Calculated properties

r2SCAN+U, from the elastic constants gives HT-LiCoO2 a longitudinal sound speed of a polycrystal of 7.72 km/s, a shear sound speed of a polycrystal of 4.54 km/s and a Debye temperature from the elastic constants of 735 K. In the lab, it shows a longitudinal speed of sound of 6.96 km/s (roughly, at 95% of full density, by pulse-echo ultrasound, on a textured polycrystal) and a transverse speed of sound of 4.09 km/s (roughly, at 95% of full density, by pulse-echo ultrasound, on a textured polycrystal).
r2SCAN, from the elastic constants gives cubic scandium ruthenium antimonide ScRu2Sb (space group Fm-3m) a longitudinal sound speed of a polycrystal of 6.06 km/s, a shear sound speed of a polycrystal of 3.47 km/s and a Debye temperature from the elastic constants of 455 K.
r2SCAN, from the elastic constants gives cubic Y2O3 (space group Ia-3) a longitudinal sound speed of a polycrystal of 6.87 km/s, a shear sound speed of a polycrystal of 3.63 km/s and a Debye temperature from the elastic constants of 490 K. In experiments on it, the longitudinal speed of sound is 6.66 km/s (cubic, polycrystal, 298 K, resonance), the transverse speed of sound is 3.67 km/s (polycrystal, 99.99% dense, ultrasonic pulse-echo) and the Debye temperature is 460 K (bixbyite).
r2SCAN, from the elastic constants predicts that tetragonal intermetallic BaAuPb3 (space group I4mm) has a longitudinal sound speed of a polycrystal of 2.42 km/s, a shear sound speed of a polycrystal of 0.98 km/s and a Debye temperature from the elastic constants of 104 K.
r2SCAN+rVV10, from the elastic constants gives RbKTe2 (space group P63/mmc) a longitudinal sound speed of a polycrystal of 2.52 km/s, a shear sound speed of a polycrystal of 1.37 km/s and a Debye temperature from the elastic constants of 128 K.
r2SCAN, from the elastic constants gives monoclinic calcium scandium sulfide CaSc2S4 (space group C2/m) a longitudinal sound speed of a polycrystal of 5.84 km/s, a shear sound speed of a polycrystal of 3.46 km/s and a Debye temperature from the elastic constants of 396 K.
r2SCAN, from the elastic constants predicts that NaCaAs (space group F-43m) has a longitudinal sound speed of a polycrystal of 4.97 km/s, a shear sound speed of a polycrystal of 2.94 km/s and a Debye temperature from the elastic constants of 320 K.
r2SCAN+rVV10, from the elastic constants predicts that monoclinic magnesium gallium bromide MgGa2Br8 (space group C2/m) has a longitudinal sound speed of a polycrystal of 2.17 km/s, a shear sound speed of a polycrystal of 1.20 km/s and a Debye temperature from the elastic constants of 120 K.
r2SCAN, from the elastic constants predicts that rhombohedral K2Al2Sb2O7 (space group R-3m) has a longitudinal sound speed of a polycrystal of 4.78 km/s, a shear sound speed of a polycrystal of 2.53 km/s and a Debye temperature from the elastic constants of 297 K.
r2SCAN, from the elastic constants predicts that LiSi6As3 (space group Cc) has a longitudinal sound speed of a polycrystal of 6.44 km/s, a shear sound speed of a polycrystal of 3.75 km/s and a Debye temperature from the elastic constants of 448 K.
r2SCAN, from the elastic constants gives rhombohedral CsIn(CO3)2 (space group R-3c) a longitudinal sound speed of a polycrystal of 4.40 km/s, a shear sound speed of a polycrystal of 2.24 km/s and a Debye temperature from the elastic constants of 293 K.
r2SCAN+rVV10, from the elastic constants predicts that K4OBr2 (space group I4/mmm) has a longitudinal sound speed of a polycrystal of 3.56 km/s, a shear sound speed of a polycrystal of 1.94 km/s and a Debye temperature from the elastic constants of 201 K.
r2SCAN, from the elastic constants gives orthorhombic magnesium rhodium boride Mg2RhB6 (space group Cmmm) a longitudinal sound speed of a polycrystal of 9.32 km/s, a shear sound speed of a polycrystal of 5.64 km/s and a Debye temperature from the elastic constants of 871 K.
r2SCAN, from the elastic constants predicts that rhombohedral CaZnNF (space group R-3m) has a longitudinal sound speed of a polycrystal of 6.39 km/s, a shear sound speed of a polycrystal of 3.63 km/s and a Debye temperature from the elastic constants of 510 K.
r2SCAN, from the elastic constants predicts that beta-PtO2 (space group Pnnm) has a longitudinal sound speed of a polycrystal of 5.61 km/s, a shear sound speed of a polycrystal of 2.91 km/s and a Debye temperature from the elastic constants of 429 K.
r2SCAN, from the elastic constants predicts that NaReO4 (space group I41/a) has a longitudinal sound speed of a polycrystal of 3.13 km/s, a shear sound speed of a polycrystal of 1.71 km/s and a Debye temperature from the elastic constants of 236 K.
r2SCAN, from the elastic constants predicts that Y3PaC2H4 (space group P-3m1) has a longitudinal sound speed of a polycrystal of 5.81 km/s, a shear sound speed of a polycrystal of 3.38 km/s and a Debye temperature from the elastic constants of 466 K.
r2SCAN, from the elastic constants predicts that trigonal magnesium beryllium vanadium oxide MgBe2V2O8 (space group P-3) has a longitudinal sound speed of a polycrystal of 7.85 km/s, a shear sound speed of a polycrystal of 4.28 km/s and a Debye temperature from the elastic constants of 633 K.
r2SCAN, from the elastic constants predicts that irarsite (IrAsS) (space group P213) has a longitudinal sound speed of a polycrystal of 5.85 km/s, a shear sound speed of a polycrystal of 3.49 km/s and a Debye temperature from the elastic constants of 450 K.
r2SCAN, from the elastic constants gives BaAl2S4 (space group I422) a longitudinal sound speed of a polycrystal of 4.68 km/s, a shear sound speed of a polycrystal of 2.70 km/s and a Debye temperature from the elastic constants of 297 K.
r2SCAN, from the elastic constants gives tetragonal zinc gallium tantalum nitride Zn2GaTaN4 (space group I-42m) a longitudinal sound speed of a polycrystal of 6.04 km/s, a shear sound speed of a polycrystal of 3.13 km/s and a Debye temperature from the elastic constants of 450 K.
r2SCAN, from the elastic constants gives trigonal strontium zinc phosphide SrZn2P2 (space group P-3m1) a longitudinal sound speed of a polycrystal of 5.40 km/s, a shear sound speed of a polycrystal of 3.22 km/s and a Debye temperature from the elastic constants of 385 K.
r2SCAN, from the elastic constants predicts that orthorhombic BaBiO2I (space group Cmcm) has a longitudinal sound speed of a polycrystal of 3.10 km/s, a shear sound speed of a polycrystal of 1.73 km/s and a Debye temperature from the elastic constants of 189 K.
r2SCAN, from the elastic constants gives orthorhombic potassium magnesium zinc oxide K4MgZnO4 (space group I222) a longitudinal sound speed of a polycrystal of 4.87 km/s, a shear sound speed of a polycrystal of 2.30 km/s and a Debye temperature from the elastic constants of 294 K.